With CHGNet 0.3.0 (machine-learned potential), we obtain for zinc-blende GaN (F-43m) an average volume per atom of 11.7 A^3/atom. Measurements on GaN (P63mc) find a volume of 11.52 Å³/atom (diffraction). With GGA-PBE, we obtain for AsPSnZn (Pmm2) (+0.5% uniaxial strain along [010]) (remark: without LO-TO splitting) a highest-frequency Γ mode without LO–TO splitting of 299 1/cm.